Simulation summary

[DFT (r2SCAN)] SiC in I212121, +0.5% biaxial strain in the (001) plane: lattice constant a = 4.400 Å, lattice constant b = 4.499 Å, lattice constant c = 8.934 Å, density = 3.012 g/cm³, mean distance to the nearest neighbour = 1.806 Å, shortest distance from Si to its first shell of neighbours = 1.920 Å [measured: unstrained SiC (moissanite, P63mc): density = 3.22 g/cm³ (synthetic)]
[DFT (r2SCAN)] MgTa3C in Pm-3m: volume = 16 Å³ per atom
[DFT (r2SCAN)] Y₂Ir₃Cu in R3̄m, No. 166: resistivity at 300 K = 38 μΩ cm
[hybrid DFT (HSE06)] Ga₃Al₂BAs₆ in P3m1, No. 156, biaxially strained by +0.8% in the (0001) plane: volume = 22 Å³ per atom
[DFT-PBEsol] ScAl2N3 in I-4m2, at 2.5 GPa (remark: without LO-TO splitting): highest zone-center phonon frequency = 756 cm⁻¹
[DFT (r2SCAN)] ZnIn₂SnN₄ in I4̄, No. 82, with the lattice vectors of ZnGa₂SnN₄: mean distance to the nearest neighbour = 1.964 Å, mean distance from the In site to its 4 nearest neighbours = 2.054 Å
[DFT-PBEsol] MnRh₂Al₃ in P4/mmm, No. 123, biaxially strained by +3% in the (110) plane (remark: without LO-TO splitting): highest zone-center phonon frequency = 388 cm⁻¹
[SevenNet-l3i5 (machine-learned potential)] LaCuO₂ in P6₃/mmc, No. 194: formation energy = -2.3 eV per atom
[DFT (r2SCAN)] Au₂In₂PdSb in R3m, No. 160: formation energy = -0.2 eV per atom
[RPA@r²SCAN] K₂GaO₂F in P3̄m1, No. 164: formation energy = -2.2 eV per atom
[DFT (r2SCAN)] B2 CdO: volume = 12 Å³ per atom [measured: CdO (Fm-3m): volume = 12.95 Å³/atom (diffraction)]
[DFT (r2SCAN)] Ti₂GaB₃ in Imm2, No. 44: computed band gap = 0.0 eV